GGA-PBEsol run on Pt8GeSi7 in Pm, -1.5% biaxial strain in the (100) plane finished: cell parameter a = 5.699 angstrom, lattice parameter b = 7.130 angstrom, length of lattice vector c = 5.845 angstrom, crystallographic density D_x = 12.79 g/cm^3, nearest-neighbor distance averaged over all atoms = 2.423 angstrom, shortest center-to-vertex distance in the Pt coordination polyhedron = 2.408 angstrom
GGA-PBEsol run on Al4TiLa in P6/mmm, +4.5% uniaxial deformation along [11-20] finished: length of lattice vector c = 6.789 angstrom, crystallographic density D_x = 4.061 g/cm^3, nearest-neighbor distance averaged over all atoms = 2.735 angstrom, shortest center-to-vertex distance in the Al coordination polyhedron = 2.575 angstrom, longest Al–neighbour distance in the first coordination sphere = 3.307 angstrom, mean ε_trans = -1.093 %
HSE06@PBE run on Pd3P2S8 in P-3m1 finished: calculated bandgap energy = 2.54 eV; vs observed: band gap 2.2 eV
SevenNet-0+D3(BJ) (machine-learned potential) run on BaSrZrTiO6 in P4/n finished: ω_max(Γ) of the simulation cell = 806.0 1/cm, ΔE relative to the I-4 configuration = -3.574 meV/atom
GGA-PBEsol run on ZnHgAsBr in R3m finished: heat of formation = -0.21 eV per atom
CHGNet 0.3.0 (machine-learned potential) run on TiVCN in P4/mmm, +3% uniaxial strain along [001] finished: energy difference ΔE with respect to the unstrained lattice = 4.735 meV/atom, σ (uniaxial, tension positive) = 4.710 GPa
EAM (force field) run on AgCo2 in I4/mmm, biaxially strained by -3.6% in the (001) plane, cell otherwise fixed finished: energy difference ΔE with respect to the unstrained lattice = 37.11 meV/atom, average in-plane normal stress (+ tensile, − compressive) = -13.34 GPa
GGA-PBE run on ReNbS4, ultrathin sheet, biaxial in-plane strain ε = +1.6% finished: average electron effective mass = 1.09 m_e
GGA-PBE run on PdPtRu2Si4 in Pm finished: volume per atom = 14.3 Å^3/atom
HSE run on AlGaBN3 in P63mc finished: calculated minimum direct energy gap = 2.828 eV
GGA-PBEsol run on In4PAs2Sb in Cm, -0.75% equibiaxial strain in (001) finished: cell parameter a = 14.27 angstrom, lattice parameter b = 4.299 angstrom, length of lattice vector c = 7.554 angstrom, crystallographic density D_x = 5.536 g/cm^3, nearest-neighbor distance averaged over all atoms = 2.603 angstrom, shortest center-to-vertex distance in the Sb coordination polyhedron = 2.746 angstrom
GGA-PBE run on KNaTa2O6 in P4/mmm finished: bulk modulus K = 192 GPa
AM05 run on K3SbS4 in I-43m finished: calculated bandgap energy = 2.26 eV
GGA-PBEsol run on PbF2 in P212121, +6.75% shear deformation between [100] and [010] finished: nearest-neighbor distance averaged over all atoms = 2.310 angstrom, shortest center-to-vertex distance in the Pb coordination polyhedron = 2.289 angstrom, longest Pb–neighbour distance in the first coordination sphere = 2.720 angstrom
DFT-LDA run on ZrSi2O6 in C222, 3 GPa finished: average electron effective mass = 0.55 m_e
vdW-DF-C09 run on FePd in R-3m finished: net magnetization = 1.57 μ_B/atom; vs observed: Fe0.5Pd0.5 (alloy, Fm-3m): saturation moment per atom 1.586 μB